PET-MAD-S 1.6 (machine-learned potential) predicts that Heusler LaAg₂In has a volume of 23.3 Å³/atom. When it is measured, the volume is 22.90 Å³/atom (diffraction).
DFT (LDA) predicts that zinc-blende BP (space group F-43m) has a volume of 11.3 Å³/atom. In the lab, BP (F-43m) shows a volume of 11.68 Å³/atom (diffraction).
DFT-PBEsol predicts that In4GaSb3P2 (space group Imm2) has a volume of 29.3 Å³/atom.
PET-OMAD-S (machine-learned potential) predicts that Ga₄C₃ (space group R3̄m) has a volume of 12.3 Å³/atom.
PBE+D3(BJ) gives Mo₂WS₆ (space group Cm) a volume of 17.2 Å³/atom.
PBE+D3(BJ) predicts that SnGeSeS₃ (space group P1) (remark: doubtful: it relaxed to a cell whose proportions differ from the given one's by over 8%) has a volume of 25.6 Å³/atom.
DFT-PBEsol predicts that CoNi₆ (space group C2/m) has a volume of 10.4 Å³/atom.
DFT-PBEsol predicts that Tl₂BiAsCl₈ (space group Immm) has a volume of 31.7 Å³/atom.
PET-MAD-S 1.6 (machine-learned potential) gives SnSiC₂ (space group P4̄m2) a volume of 13.0 Å³/atom.
PET-OMat-S (machine-learned potential) gives TaCuAl2 (space group Fmmm) a volume of 15.5 Å³/atom.
PET-OMAD-S (machine-learned potential) predicts that SrSi₂ (space group Fddd) has a volume of 22.0 Å³/atom. In experiments on SrSi2 (P4332), the volume is 23.26 Å³/atom (diffraction).
Stillinger-Weber (force field) gives Zn₅S₄Te (space group I4̄m2) a volume of 21.7 Å³/atom.
SevenNet-l3i5 (machine-learned potential) gives HfTi3S7O (space group Amm2) a volume of 19.5 Å³/atom.
SevenNet-0 (machine-learned potential) gives Au₂AlSn (space group P6̄m2) (remark: doubtful: it relaxed to a cell whose proportions differ from the given one's by over 8%) a volume of 21.3 Å³/atom.
MACE-MPA-0 (machine-learned potential) gives HfO₂ (space group Pca2₁) a volume of 11.2 Å³/atom. Experiment gives HfO2 (P21/c) a volume of 11.53 Å³/atom (diffraction).
DFT (LDA) gives Pb4TeSe3 (space group R3m) a volume of 28.7 Å³/atom.